DFT results

At the r2SCAN+rVV10 level, C replacing N (site 1 of 2) in BN (P-6m2, no. 187) (1/24 substitution) shows a unit-cell parameter a of 2.509 Å, a cell length c of 6.499 Å, an average distance from the impurity site to the 3 nearest atoms of 1.509 Å and a change in average atomic volume of 0.548 %.

According to PBEsol, NbPSe (C2/m, no. 12) has a unit-cell parameter a of 5.902 Å, a b of 12.38 Å, a cell length c of 3.424 Å, a theoretical density of 6.608 g cm⁻³, a mean distance to the closest neighbouring atom of 2.507 Å and a mean Se–neighbor distance (4 nearest neighbors) of 2.705 Å.

In experiments on RbGa3 (I-4m2), a = 6.315, c = 15 Å (Ga3Rb type). According to PBE, RbGa3 (I-4m2, no. 119) has a unit-cell parameter a of 6.431 Å, a cell length c of 15.24 Å, a theoretical density of 4.657 g cm⁻³, a mean distance to the closest neighbouring atom of 2.853 Å and a mean Rb–neighbor distance (16 nearest neighbors) of 3.787 Å.

At the r2SCAN level, V substituting for Zr (next to 5 C and 1 N) in TiZrCN (P4mm) (12.5% V) shows a unit-cell parameter a of 3.149 Å, a cell length c of 8.942 Å, an average distance from the impurity site to the 6 nearest atoms of 2.210 Å and a change in average atomic volume of -2.307 %.

At the PBEsol level, As replacing S in Pb2MgS2Se (P-3m1, no. 164) ((0001) biaxial strain ε_∥ = +3% (ordered-cell indexing), 25% As) shows a unit-cell parameter a of 4.154 Å, a cell length c of 9.921 Å, an average distance from the impurity site to the 6 nearest atoms of 2.866 Å and a change in average atomic volume of 1.028 %.

As measured, unstrained HfSiS (tetragonal PbFCl type, P4/nmm) has a = 3.52, c = 8 Å. According to PBEsol, HfSiS (P4/nmm, no. 129) (-1% biaxial strain in the (001) plane) has a unit-cell parameter a of 3.468 Å and a cell length c of 7.986 Å.

At the PBEsol level, Si replacing P (site 3 of 5) in GaAl4P5 (Cm, no. 8) (1/15 substitution) shows a unit-cell parameter a of 6.701 Å, a b of 3.870 Å, a cell length c of 16.01 Å, an average distance from the impurity site to the 4 nearest atoms of 2.408 Å and a change in average atomic volume of 0.791 %.

At the PBEsol level, Cr replacing Fe (6-fold site) in magnetite (Fe3O4) (1/12 substitution) shows a unit-cell parameter a of 8.262 Å, an average distance from the impurity site to the 6 nearest atoms of 1.965 Å and a change in average atomic volume of -0.187 %.

At the PBEsol level, Pb replacing In in ScInGa2O6 (R3, no. 146) (1/4 substitution) shows a unit-cell parameter a of 5.241 Å, a cell length c of 13.93 Å, an average distance from the impurity site to the 6 nearest atoms of 2.328 Å and a change in average atomic volume of 1.465 %.

As measured, CoFe (wairauite, Pm-3m) has a density of 8.23 g/cm³ (calculated from X-ray cell). According to PBEsol, CoFe (P21/m, no. 11) has a unit-cell parameter a of 2.436 Å, a b of 3.960 Å, a cell length c of 4.649 Å, a theoretical density of 8.644 g cm⁻³, a mean distance to the closest neighbouring atom of 2.403 Å and a β (conventional cell) of 100.5 °.

According to PBE+D3(BJ), Pb replacing Bi (site 1 of 3) in BiTe (P-3m1, no. 164) (1/18 substitution) has a unit-cell parameter a of 4.397 Å, a cell length c of 24.10 Å, an average distance from the impurity site to the 6 nearest atoms of 3.200 Å and a change in average atomic volume of 0.226 %.

At the PBEsol level, Sn2GeSi (Cm, no. 8) shows a unit-cell parameter a of 5.986 Å, a b of 5.507 Å, a cell length c of 6.028 Å, a theoretical density of 6.414 g cm⁻³, a mean distance to the closest neighbouring atom of 2.637 Å and a β (conventional cell) of 118.2 °.

At the PBEsol level, GeO2 (I41/amd, no. 141) shows a unit-cell parameter a of 3.727 Å and a cell length c of 9.092 Å.

According to LDA, Si replacing Al (site 1 of 2) in CdAl2S4 (I-4, no. 82) (1/10 substitution) has a unit-cell parameter a of 5.559 Å, a cell length c of 9.789 Å, an average distance from the impurity site to the 4 nearest atoms of 2.139 Å and a change in average atomic volume of 0.949 %.

According to r2SCAN, Ga replacing Cd in Na2CdPb (F-43m, no. 216) (1/8 substitution) has a unit-cell parameter a of 7.356 Å, an average distance from the impurity site to the 8 nearest atoms of 3.161 Å and a change in average atomic volume of -0.417 %.

At the PBE level, Ga5AlAs6 (R3) shows a unit-cell parameter a of 7.012 Å and a cell length c of 40.02 Å.

As measured, ScNi2Si2 (I4/mmm) has a = 3.806, c = 9.579 Å (tetragonal). According to PBE, ScNi2Si2 (I4/mmm, no. 139) has a unit-cell parameter a of 3.822 Å and a cell length c of 9.588 Å.

According to PBEsol, Li2CdSnGe2 (R3m, no. 160) has a unit-cell parameter a of 4.451 Å and a cell length c of 21.80 Å.

According to PBE, SnGeO4 (P21/c, no. 14) has a unit-cell parameter a of 5.538 Å, a b of 4.693 Å, a cell length c of 5.554 Å and a β (conventional cell) of 112.5 °.

According to r2SCAN+D3(BJ), In4Te2SeS (Cm) has a unit-cell parameter a of 17.37 Å, a b of 4.141 Å, a cell length c of 7.170 Å, a theoretical density of 5.368 g cm⁻³, a mean distance to the closest neighbouring atom of 2.699 Å and a β (conventional cell) of 97.87 °.

At the PBE level, Zr replacing Hf in a sheet of HfNCl (1/8 substitution) shows a unit-cell parameter a of 3.593 Å, a thickness between the outermost atoms of 6.232 Å, an average distance from the impurity site to the 4 nearest atoms of 2.146 Å and a relative variation of the area per atom of 0.277 %.

According to r2SCAN, Cd substituting for Al (next to 2 As and 2 P) in Al3PAs2 (Imm2) (1 in 15) has a unit-cell parameter a of 3.988 Å, a b of 11.91 Å, a cell length c of 5.642 Å, an average distance from the impurity site to the 4 nearest atoms of 2.583 Å and a change in average atomic volume of 1.357 %.

According to PBE+D3(BJ), As replacing Te (next to 3 Hf) in Hf2ZrSe3Te3 (Cm, no. 8) (x_As = 11.1%) has a unit-cell parameter a of 14.27 Å, a b of 3.788 Å, a cell length c of 9.098 Å, an average distance from the impurity site to the 3 nearest atoms of 2.641 Å and a change in average atomic volume of -2.292 %.

At the PBEsol level, O replacing C in rock-salt TaC (Fm-3m, no. 225) (1/16 substitution) shows a unit-cell parameter a of 4.445 Å, an average distance from the impurity site to the 6 nearest atoms of 2.364 Å and a change in average atomic volume of 0.380 %.